Computed values

formula  symmetry  case  experiment  method  remark  calculated minimum direct energy gap [eV]
NaLiNb2O6  R3, rhombohedral  (11-20) in-plane biaxial strain of +3%  -  HSE06@PBE  -  5.868
Rb4PCl  P-6m2, hexagonal  under 1 GPa  -  PW91  -  0.400
Pb3HfTi2O9  P4/mmm, tetragonal  -  -  LDA  -  1.639
HfO2  Pca21  -  HfO2 (phase not stated): smallest direct gap 5.9 eV  PW91  -  4.570
tin dioxide  Pbcn, orthorhombic  cell parameters taken from TiO2  SnO2 (Pbcn): band gap 3.74 eV (film, optical transmission)  PBEsol0  -  5.002
ScAlN2  P4/mmm, tetragonal  +2% axial strain in the [100] direction  -  GW (G₀W₀@PBE)  -  1.664
CdZn2SeTe2  Cm, monoclinic  (010) in-plane biaxial strain of -2.4%  -  PBE0@PBE  -  2.312
thorium oxyselenide  P4/nmm, tetragonal  -  band gap 1.65 eV (single crystal, single-crystal optical absorption)  WC  -  0.596
Cs6OCl4  R-3c, rhombohedral  -  -  r2SCAN  -  2.518
ScInGa2O6  R3, rhombohedral  (0001) in-plane biaxial strain of +1.6%  -  HSE06  -  4.057
InAlPSb  Pmm2, orthorhombic  +2.25% strain along [100], no Poisson relaxation  -  optB88-vdW  -  0.217
LiC  Immm  -1.5% uniaxial strain along [001]  -  PBEsol  -  3.599
InAlAsP  Pmm2, orthorhombic  +2% axial strain in the [100] direction  -  LDA  -  0.737
GaAlO3  R3m, rhombohedral  -  GaAlO3 (alloy, R-3c): band gap 6.45 eV (film, XPS energy-loss onset)  LDA  -  3.207
Bi4S3Te3  R3m, rhombohedral  +2% strain along [1-100], no Poisson relaxation  unstrained Bi2Te1.5S1.5 (alloy, R-3m): band gap 0.2 eV (ARPES at 10-80 K)  LDA  -  0.281
In2SeS  P-6m2, hexagonal  -  -  GW (G₀W₀@PBE)  doubtful: differences from other cells or methods may come from unequal k-meshes, smearings or other settings  1.083
HfSTe  -  sheet, +1.5% biaxial strain in its plane  -  PBEsol  doubtful: the gap is so narrow that the bands may be crossed or inverted  0.639
fluorite calcium fluoride  -  -  smallest direct gap 12.1 eV (far-UV reflectance)  HSE06@PBE  -  9.791
cesium thallium trichloride  Fm-3m, cubic  -2% axial strain in the [111] direction  -  r2SCAN  -  1.805
SiCl3  C2/m, monoclinic  shear strain of +6.75% between the [010] and [100] directions  -  HSE06@PBE  -  6.194
Mg3S2Se  P3m1, trigonal  -  -  HSE06  -  3.761
Co2SbAsS2  P2_1, monoclinic  ε_biax = +1.6% in the (001) plane, all other strains zero  -  PBE  -  0.624
beta-lutetium pyrosilicate  -  -  optical gap 7.15 eV (10 K, exciton peak in synchrotron VUV luminescence excitation)  HSE06  -  6.561
InGaSSe  -  nanosheet  -  HSEsol  -  2.272
GeSiO4  Cmmm, orthorhombic  +1.5% strain along [100], no Poisson relaxation  -  GW (G₀W₀@PBE)  -  4.861
Ba3HfSn2O9  Pmmm, orthorhombic  cell parameters taken from Ba3HfTi2O9  -  r2SCAN  -  3.213
MgGeBr6  -  nanosheet  -  HSE06@PBE  -  2.765
MgCaCl4  -  nanosheet  -  PBE  -  5.542
GaAl5N6  P3m1  -  -  GW (G₀W₀@PBE)  -  4.980
AgO  I41/a  +3% biaxial strain in the (100) plane, other dimensions held  -  PBEsol+D3(BJ)  doubtful: the gap is so narrow that the bands may be crossed or inverted  0.302
AlB3N4  Imm2, orthorhombic  -  -  GFN1-xTB (tight binding)  doubtful: it relaxed to a cell whose proportions differ from the given one's by over 8%  1.397
B4 zinc oxide  -  (11-20) in-plane biaxial strain of +1.5%  unstrained ZnO (P63mc): band gap 3.37 eV (powder, 10 K, photoluminescence)  HSE06@PBE  -  2.344